DFT-PBEsol run on A-La2O3, +2% uniaxial strain along [11-20] finished: lattice constant a = 3.892 Å, c lattice constant = 6.008 Å, volumetric mass density = 6.763 g/cm^3, mean distance to the closest neighbouring atom = 2.408 Å, shortest La–X distance (X in the first shell) = 2.354 Å, maximum distance from La to its first-shell neighbors = 2.739 Å; vs experimental value: La2O3 (P-3m1 lanthanum oxide): a = 3.937, c = 6.132 Å (powder XRD); unstrained La2O3 (P-3m1): density = 6.51 g/cm³ (approximate)
DFT (LDA) run on ordered Ge0.5Sn0.5STe [P-3m1, no. 164] (remark: doubtful: it includes the strain energy of another functional's geometry) finished: formation enthalpy = -0.20 eV atom⁻¹
DFT-HSE06 run on Gd2CN2O2 [P-3m1, no. 164], -0.75% biaxial strain in the (0001) plane finished: magnetization M = 2.00 μB/atom
rVV10 run on ScOI [C2/m, no. 12], -3% biaxial strain in the (100) plane (remark: doubtful: two programs disagree under rVV10) finished: E_strain = 20.33 meV per atom
rev-vdW-DF2 run on PdPtSn2S6 [Cm] finished: mean atomic volume = 23.4 A^3/atom
DFT (LDA) run on WCr2PtC [P4/mmm, no. 123] finished: mean density of states in a window of roughly ±0.4 eV centred on E_F = 1.060 states/eV per atom, largest local magnetic moment (spin contribution) = 0.542 μB
DFT-r2SCAN run on Zr3Ti3Sn2Pb [P-62m] finished: formation enthalpy = -0.42 eV atom⁻¹
DFT-HSE06 run on SnO2 [Pnma], on the lattice of PbO2 finished: calculated min. direct gap = 2.008 eV; vs experimental value: unstrained SnO2 (P42/mnm): band gap = 3.5 eV (approximate)
DFT-HSE06 run on Cs2CdSnTeSe3 [P21] finished: total-energy difference E − E(ordered Cm) = -2.104 meV per atom
AM05+SOC run on B2 PtAl [Pm-3m] finished: bulk modulus B = 203 GPa
r2SCAN+D3(BJ) run on Ag2TeBr6 [R-3, no. 148], R3 order with 33% unlike pairs finished: mean density of states in a window of roughly ±0.4 eV centred on E_F = 0.783 states/eV per atom, energy per atom referenced to the R-3-ordered phase with 67% unlike pairs = 212.7 meV per atom
DFT-r2SCAN run on Mg4Sb2N [I4/mmm, no. 139], on the lattice of Mg4Bi2N finished: mean distance to the closest neighbouring atom = 2.419 Å, average Sb-site bond length (9 nearest neighbors) = 3.105 Å